Simulation summary

| Compound | Space group | Case | Theory | Remark | Result | experimental value |
|---|---|---|---|---|---|---|
| InAuI2 | C2/m | uniaxial [100] strain of +1% | LMBJ | - | calculated smallest direct gap 1.426 eV | - |
| In4AsPSb2 | Cm | sheared by +3.6% between the [010] and [100] axes | DFT-HSE06 | - | calculated smallest direct gap 0.278 eV; energy relative to the unstrained cell 2.783 meV/atom; shear stress 0.818 GPa | - |
| Zr2PtCuAl4 | Amm2 | - | DFT-PBEsol | - | elastic Debye temperature 404.8 K | - |
| BaBi2O6 | P-31m | keeping the SrBi2O6 lattice | DFT-r2SCAN | - | calculated smallest direct gap 1.979 eV | unstrained BaBi2O6 (P-31m): optical gap = 2.6 eV (diffuse reflectance) |
| NiPb4 | Fmmm | - | DFT-HSE06 | - | volume 27.3 Å³ per atom | - |
| SrZn2AgGa | I4mm | - | DFT-HSE06 | doubtful: it includes the strain energy of another functional's geometry | formation energy -0.26 eV per atom | - |
| BeHg3TeS3 | R3m | uniaxial [1-100] strain of -1.6% | DFT-HSE06 | - | calculated smallest direct gap 1.239 eV; energy relative to the unstrained cell 1.045 meV/atom; uniaxial stress, positive in tension -0.837 GPa | - |
| CVMo | P2/m | - | HSEsol | - | density of states within about 0.4 eV of the Fermi level 0.378 states/eV per atom; highest zone-centre vibration of the computed cell 780.9 cm⁻¹; energy of mixing from CV2 and CMo2 in the P-3m1 structure -17.82 meV/atom | - |
| moly disulfide | R-3m | - | r²SCAN+rVV10 | - | lattice constant a 3.191 Å; lattice constant c 18.24 Å; density 4.957 g/cm³; mean distance to the nearest neighbour 2.419 Å; mean distance from Mo to its 6 nearest neighbours 2.419 Å | MoS2 (hexagonal, molybdenite, P63/mmc): density = 5.06 g/cm³ (288 K) |
| CaAl2Te4 | I422 | - | DFT-PBEsol | - | volume 30.3 Å³ per atom | - |
| rutile hafnium(IV) oxide | - | (001)-plane biaxial strain: -2% | DFT-PBEsol | without LO-TO splitting | highest zone-center phonon frequency 836 cm⁻¹ | unstrained HfO2 (P21/c): highest zone-centre phonon = 773 cm⁻¹ (Raman scattering) |
| 1T-PtSe2 | P-3m1 | - | rVV10 | - | lowest optical phonon at the zone centre (negative if imaginary) 151.5 cm⁻¹ | - |